Crystal, Space group, Case, Method, Remark, Result, observed
cubic aluminum antimonide, -, -, MACE-MPA-0 (machine-learned potential), -, volume per atom 30 A^3/atom, volume = 28.86 Å³/atom (diffraction)
WMo2SnSe8, P-6m2, -, DFT (LDA), -, computed electronic band gap 0.0 eV, -
NbVO5, Cm, -, rSCAN, -, conduction-band effective mass 1.36 m_e, -
GeSiO4, Ima2, -, DFT (PBEsol), -, computed minimum direct band gap 4.112 eV, -
CuInCl4, Cmmm, pressure: 6 GPa, WC, -, computed electronic band gap 0.4 eV, -
Ti3AlC2 (titanium aluminum carbide 312), P6_3/mmc, -, PBE+SOC, -, DOS near EF (about ±0.4 eV) 0.328 states/eV per atom, -
PtNi3Si4, Pm, "-1.5% (001) biaxial strain, out-of-plane dimension fixed", DFT (r2SCAN), -, computed electronic band gap 0.0 eV, -
NbWZrS6, -, two-dimensional crystal, DFT (r2SCAN), -, work function φ 6.1 eV, -
WSeTe, P-6m2, -, r2SCAN+rVV10, -, formation energy from the elements -0.3 eV atom⁻¹, -
GeZnO2, Pmc2_1, -, SevenNet-l3i5 (machine-learned potential), doubtful: it relaxed to a cell whose proportions differ from the given one's by over 8%, volume per atom 18 A^3/atom, -
BiNbS2Se2, -, "two-dimensional crystal, biaxially strained in plane by +3%", HSE06@PBE, doubtful, electron affinity χ 4.6 eV, -
GaS, R-3m, -2.4% biaxial strain in the (0001) plane, SevenNet-0+D3(BJ) (machine-learned potential), -, volume per atom 21 A^3/atom, unstrained GaS (P63/mmc): volume = 21.57 Å³/atom (diffraction)
CSi7, P-4m2, -, SevenNet-0 (machine-learned potential), -, elastic stiffness coefficient c44 56.07 GPa; Poisson's ratio (Voigt–Reuss–Hill average) 0.316; Vickers hardness predicted by an empirical model 6.269 GPa; longitudinal sound velocity vl (polycrystalline) 7.844 km s⁻¹; shear sound speed (polycrystalline) 4.065 km s⁻¹; Debye temperature from elastic constants 524.5 K, -
ZrTi4N5, C2/m, -, PET-OMat-S (machine-learned potential), -, volume per atom 10 A^3/atom, -
IrCoSi2, P21, -, PET-OMat-S (machine-learned potential), -, volume per atom 12 A^3/atom, -
NaInS2, R-3m, -, DFT (PBEsol), -, formation energy from the elements -0.9 eV atom⁻¹, -
Hg2AsF, P-6m2, (0001) in-plane biaxial strain of +0.75%, DFT (PBE), -, out-of-plane strain ε⊥ for the (0001) orientation -0.315 %, -
MgO, Fm-3m, +3% biaxial strain in the (001) plane, CHGNet 0.3.0 (machine-learned potential), -, total energy per atom referenced to zero strain 12.23 meV/atom; mean in-plane normal stress in the tension-positive convention 6.550 GPa, -
LuInGa2O6, P-3m1, -, PET-OMat-S (machine-learned potential), -, volume per atom 12 A^3/atom, -
Hf2ZrNbO8, Pmm2, (001) in-plane biaxial strain of +0.75%, SevenNet-l3i5 (machine-learned potential), -, volume per atom 12 A^3/atom, -
Ca2PbSnF8, P4mm, -, HSE06@PBE, -, computed electronic band gap 4.3 eV, -
AgScSSe, Cc, -, PET-OMat-S (machine-learned potential), -, softest optical mode frequency at q = 0 (negative if unstable) 27.96 cm^-1, -
epsilon-triiron nitride, -, -, DFT (PBE), -, DOS near EF (about ±0.2 eV) 0.767 states/eV per atom; spin polarisation in the vicinity of the Fermi level -48.21 %; maximum local spin moment 2.109 μB, "ordered moment = 2 μB (powder, for Fe, SQUID magnetometry)"
Sr2TiSnO6, P4/mmm, -, PW91, -, computed minimum direct band gap 2.297 eV, -
ScGe2TaO6, Pmm2, -, DFT (LDA), -, conduction-band effective mass 0.55 m_e, -
Pb2SSe, Imma, -, DFT (PBEsol), -, ρ 8.056 g/cm³; average nearest-neighbour interatomic distance 2.983 Å; a-axis length 8.492 Å; b lattice parameter 12.01 Å; unit cell dimension c 8.493 Å, -
Mo2SSe3, -, "two-dimensional crystal, +4% uniaxial strain along the shortest lattice vector", hybrid DFT (HSE06), -, computed minimum direct band gap 1.806 eV, -
Ni4GeSi3, Pm, -, PET-OMat-S (machine-learned potential), -, volume per atom 12 A^3/atom, -
hexagonal diamond Si, P63/mmc, -, EDIP (force field), -, bulk modulus B0 100 GPa, Si (Fd-3m): bulk modulus = 98 GPa (isothermal)
Pb2AsTaO6, Amm2, -, HSE06@PBE, -, computed electronic band gap 1.5 eV, -
WTe2 (tungsten ditelluride), -, two-dimensional crystal, DFT (r2SCAN), -, electron affinity χ 3.8 eV, -
ZnHgSeTe, Pmm2, -, DFT (PBE), -, volume per atom 30 A^3/atom, -